VSiSe (P4/nmm), on the lattice of NbSiSe by DFT (LDA) => computed electronic band gap 0.0 eV
Co3Fe2Mn5 (P4/mmm), +2% biaxial strain in the (100) plane by DFT (PBEsol) (remark: doubtful: the average over energy may be far from the value at the Fermi level itself, and can even change the other way) => DOS near E_F (about ±0.2 eV) 0.976 states/eV per atom
alpha-tin(II) sulfide, +1.6% biaxial strain in the (001) plane by DFT (r2SCAN) => volume 26 Å³/atom; vs experiment: unstrained SnS (Pnma): volume = 24.31 Å³/atom (diffraction)
ScAuTe2 (R-3m) by PET-MAD-S 1.6 (machine-learned potential) => volume 26 Å³/atom
CaBNO5 (P3121) by LAK (remark: doubtful: it includes the strain energy of another functional's geometry) => heat of formation -1.7 eV per atom
V2CuS6 (C2/m) by PET-OMat-S (machine-learned potential) (remark: doubtful: it includes the strain energy of another functional's geometry) => heat of formation -0.5 eV per atom
Hf2C3 (Cmcm) by DFT (PBEsol) => heat of formation -0.1 eV per atom
Bi7SbTe12 (Pm) by r2SCAN+D3(BJ) => heat of formation -0.2 eV per atom
CuAlS2 (Cm) by DFT (r2SCAN) => median photon energy hν for optical transitions 6.266 eV, energy relative to the I-42d ordering 121.4 meV per atom
LaLuS3 (Pnma) by hybrid DFT (HSE06) => computed lowest direct bandgap 3.493 eV
Mn8MoW3 (P3m1) by SCAN => reflectance at 589 nm 67.17 %, refractive index n (λ = 589 nm) 2.971, 589 nm extinction coefficient 4.520, refractive index n (λ = 193 nm) 0.992, 193 nm extinction coefficient 2.813
Li2SiO3 (dilithium metasilicate) (Cmc21), +3.6% uniaxial strain along [010] by AM05 => volume 10 Å³/atom; vs experiment: unstrained Li2SiO3 (Cmc21): volume = 9.84 Å³/atom (diffraction)
AlTi3C (Pm-3m) by SevenNet-l3i5 (machine-learned potential) => volume 15 Å³/atom
TaCr3Cu2S8 (R-3m) by hybrid DFT (HSE06) (remark: not the ground state; doubtful) => computed electronic band gap 0.3 eV
AgSr2LiO4 (P4/mmm) by DFT (LDA) => modulus of rigidity (Hill average) 57.38 GPa, VRH Young's modulus 145.9 GPa, second-order elastic constant C11 255.9 GPa, second-order elastic constant C12 60.39 GPa, second-order elastic constant C13 40.91 GPa
Hg3ZnBeTe5 (Pm), -3% biaxial strain in the (001) plane, other dimensions held by hybrid DFT (HSE06) => average nearest-neighbour interatomic distance 2.610 angstrom, minimum distance from Hg to its nearest neighbors 2.745 angstrom, maximum first-shell Hg–neighbour separation r_max 2.777 angstrom